Task: estimate the DFT (r2SCAN) result for SrBiO3 (P21/c).
Answer: mean atomic volume 16 A^3/atom
As measured, it has a volume of 15.38 Å³/atom (diffraction).

Task: estimate the HSE06@PBE result for Cd5Pb3Te8 (Cm) (on the lattice of Cd5Hg3Te8).
Answer: calculated energy band gap 1.3 eV

Q: What does DFT (r2SCAN) give for TaMnRuAl (F-43m) (-1.5% biaxial strain in the (001) plane)?
A: The D(E) averaged from about 0.2 eV below to about 0.2 eV above EF is 0.698 states/eV per atom, the mean Fermi speed is 2.307 10⁵ m/s, the spin polarization P close to the Fermi level is -95.27 % and the largest local magnetic moment (spin contribution) is 1.106 μ_B.

Q: What does DFT (PBE) give for NbW2CN2 (P3m1)?
A: The formation energy is -0.4 eV atom⁻¹.

Q: What does rSCAN give for CuAsS2 (P-4m2)?
A: The D(E) averaged from about 0.2 eV below to about 0.2 eV above EF is 0.238 states/eV per atom and the mean Fermi speed is 6.884 10⁵ m/s.

Task: estimate the DFT (PBE) result for a 2D slab of GeBiSbTe4 (-1% biaxial strain in its plane) (remark: doubtful).
Answer: ionization energy 4.6 eV

Task: estimate the DFT (PBEsol) result for Hf5Nb3C8 (P4/mmm) (P4/mmm order with 50% unlike pairs).
Answer: ρ 11.18 g cm⁻³, average nearest-neighbour interatomic distance 2.245 angstrom, unit-cell edge length a 3.221 angstrom and unit-cell parameter c 18.13 angstrom

Task: estimate the DFT (PBEsol) result for nickel(II) oxide (Fm-3m) (remark: not the ground state).
Answer: total magnetic moment per atom 0.5 μ_B/atom

Q: What does DFT (PBEsol) give for ScB2AlN4 (P-42m)?
A: The lowest Γ-point phonon frequency excluding acoustic modes (imaginary reported as negative) is 249.8 cm⁻¹ and the average high-frequency dielectric constant is 6.478.

Task: estimate the DFT (r2SCAN) result for B20 NiSi (P213).
Answer: D(E) averaged from about 0.2 eV below to about 0.2 eV above EF 0.313 states/eV per atom

Task: estimate the PBE+D3(BJ) result for cuprous aluminate (P4mm) (on the lattice of CuGaO2).
Answer: D(E) averaged from about 0.2 eV below to about 0.2 eV above EF 0.333 states/eV per atom and mean Fermi speed 4.896 10⁵ m/s

Task: estimate the DFT (PBEsol) result for ordered In0.25Al0.75N (P3m1) (-1.5% biaxial strain in the (0001) plane, other dimensions held) (remark: without LO-TO splitting).
Answer: highest optical phonon frequency at Γ 833 cm⁻¹